Simulation summary

We ran r2SCAN on Hf2MnCo5B2 (space group P4/mbm, no. 127) and found that its volume per atom is 11 Å³ per atom. When Y2Rh3Al (space group R-3m, no. 166) is calculated with r2SCAN, the net spin moment is 0.0 μ_B/atom. When RhSbAs (space group P2_1/c, no. 14) is calculated with HSE06, the calculated minimum direct band gap is 0.77 eV. Experimentally, RhSbAs (P21/c) has a band gap of 0.4 eV (ceramic, 300 to 500 K, approximate thermal gap, sintered sample, resistivity vs temperature). We ran r2SCAN on CdGaSbTe (space group R3m, no. 160) and found that its κL along a at 300 K (BTE, r2SCAN) is 7.90 W/mK, its b-axis lattice thermal conductivity at 300 K from the Boltzmann transport equation with r2SCAN is 7.90 W/mK, its lattice contribution to the c-axis thermal conductivity at 300 K from Boltzmann transport theory at the r2SCAN level is 6.16 W/mK, its phonon mean free path at 50% cumulative lattice thermal conductivity at 300 K (BTE, r2SCAN) is 60.2 nm, its mean κ_lat at 300 K with no phonon–isotope scattering (r2SCAN phonon BTE) is 7.47 W/mK and its four-phonon scattering fraction for heat-carrying modes at 300 K from the Boltzmann transport equation with r2SCAN is 19.6 %. We ran r2SCAN+U on Na2CoGeO4 (space group Pc, no. 7) and found that its volume per atom is 13 Å³ per atom. Experiment gives it a volume of 13.38 Å³/atom (diffraction). We ran r2SCAN on CaIrF6 (space group R-3) and found that its D_calc is 4.81 g/cm3, its formation energy ΔEcp relative to the most competing phases is -63 meV atom⁻¹ and its cohesive energy is 4.43 eV atom⁻¹. We ran r2SCAN on a (110)-oriented surface of Nb5AlSn2 (space group I4/mcm, no. 140) and found that its surface energy per unit area is 1.9 J m-2. When Sr3Cu2Ge3 (space group Cmcm, no. 63) is calculated with r2SCAN, the volume per atom is 25 Å³ per atom. We ran r2SCAN on a (112)-oriented surface of Pt4Si (space group P4/nmm, no. 129) and found that its surface energy per unit area is 1.7 J m-2. We ran r2SCANh on La4As2O9 (space group P1) and found that its εs is 10. When Cd3Te2S (space group P3m1, no. 156) is calculated with AMSET without the carriers' screening of phonons (r2SCAN's bands fitted to HSE06's, with spin-orbit coupling), the n-type carrier mobility at 600 K computed with AMSET is 139 cm² V⁻¹ s⁻¹, the (S²σ)_max (n-type, T = 600 K, AMSET) is 3.6 μW/(cm K²), the Seebeck coefficient calculated with AMSET at 600 K and an electron concentration of 10¹⁹ cm⁻³ is -149 μV/K, the peak dimensionless figure of merit for electron carriers at 600 K with an assumed phonon thermal conductivity κph is 0.19, the second-best-axis μn at 600 K computed with AMSET is 135 cm² V⁻¹ s⁻¹ and the electron POP scattering rate at 600 K (undoped crystal) is 81.3 per ps. We ran r2SCAN on Pd2InO4 (space group I4_1/a, no. 88) and found that its D_calc is 8.19 g/cm3, its formation energy ΔEcp relative to the most competing phases is 32 meV atom⁻¹, its cohesive energy is 4.15 eV atom⁻¹ and its DOS at the Fermi level is 0.19 per eV per atom.